Simulation summary

Formula	Symmetry	System	Functional	Remark	Result	experimental value
cubic niobium monoxide	Pm-3m	-	r2SCAN+rVV10	-	bulk modulus K 265 GPa	-
Na3NbSe4	I-43m	-	DFT (r2SCAN)	-	m_h* (harmonic average over directions) 0.678 m_e; elastic modulus C11 40.34 GPa; elastic modulus C12 13.33 GPa; elastic modulus C44 -0.90 GPa	-
zinc-blende CdTe	F-43m	-	DFT (r2SCAN)	-	theoretical minimum direct band gap 1.157 eV	band gap = 1.5 eV (sphalerite, at Γ)
I4NbS2Se2Ta	-	two-dimensional structure, +0.75% in-plane uniaxial strain perpendicular to the shortest lattice vector	DFT (PBEsol)	-	E(ε) − E(0) 0.212 meV per atom; 2D uniaxial stress σ (positive in tension) 0.305 N/m	-
anatase TiO2	I41/amd	+2% uniaxial strain along [001]	hybrid DFT (HSE06)	-	theoretical minimum direct band gap 4.016 eV	unstrained TiO2 (anatase, I41/amd): smallest direct gap = 3.5 eV
Pb2TiSnO6	I4mm	-	DFT (PBEsol)	-	softest optical mode frequency at q = 0 (negative if unstable) -68.87 cm-1	-
IrPt	R-3m	-1.5% biaxial strain in the (10-10) plane	MACE-MPA-0 (machine-learned potential)	without LO-TO splitting	highest Γ-point phonon frequency 191 cm-1	-
MoSeTe	-	sheet	DFT (PBE)	-	m_h* (harmonic average over directions) 0.818 m_e; mean in-plane stiffness (2D Young's modulus) 90.48 N/m	-
NaCl-type tin monosulfide	-	-	DFT (PBEsol)	without LO-TO splitting	highest Γ-point phonon frequency 39 cm-1	-
cubic O6SnSr2Ti	Fm-3m	at the lattice parameters of Sr2ZrSnO6	HSEsol	-	theoretical VBM–CBM gap 4.14 eV	-
trigonal RhRu	P3m1	at the lattice parameters of RuCo	DFT (PBE)	-	density of states within about 0.2 eV of the Fermi energy 0.870 states/eV per atom	-
cubic Ba2O6PbZr	Fm-3m	5 GPa	DFT (PBE)	without LO-TO splitting	highest Γ-point phonon frequency 758 cm-1	-
demicheleite-(Cl) (bismuth sulfochloride)	-	-1.5% (001) biaxial strain	PBE0@PBE	-	theoretical minimum direct band gap 3.288 eV	unstrained BiSCl (Pnma): band gap = 1.89 eV (experimental value quoted from Springer Materials)
tetragonal Cd2LaN4Ta	I-4m2	-	MACE-MPA-0 (machine-learned potential)	-	cell volume per atom 14.3 Å^3/atom	-
monoclinic HfO2	P21/c	-3% biaxial strain in the (001) plane	HSE06@PBE	-	theoretical minimum direct band gap 6.134 eV	unstrained HfO2 (monoclinic, P21/c): smallest direct gap = 5.61 eV (powder, 300 K, diffuse reflectance)
orthorhombic As5Ta3	Pmmm	4 GPa	PET-MAD-S 1.6 (machine-learned potential)	-	cell volume per atom 16.6 Å^3/atom	-